Compound & Symmetry & lab value & Functional & Result \\
\hline
YNi4Mn3O12 & Im-3 & - & r2SCAN meta-GGA & energy of formation -1.8 eV/atom \\
V$_3$Mo$_3$Ge$_2$ & R32 & - & r2SCAN meta-GGA & volume 14 Å³/atom \\
Pt2SeBr2 & I-4m2 & - & rev-vdW-DF2 & energy of formation -0.2 eV/atom \\
NaMnF$_4$ & C2/c & NaMnF4 (P21/c): volume 12.78 Å³/atom (diffraction) & HSE06 hybrid DFT & volume 14 Å³/atom \\
NiFe$_5$O$_8$ & P2/m & - & r2SCAN+U & net moment 0.1 μB/atom \\
SiB$_4$CO$_6$ & P6$_3$mc & - & r2SCAN meta-GGA & energy of formation -2.1 eV/atom \\
CaWO4 & I-42m & - & HSE06 hybrid DFT & net moment 0.0 μB/atom \\
Rb2PdI5Br & I4mm & - & r2SCAN+rVV10 & net moment 0.0 μB/atom \\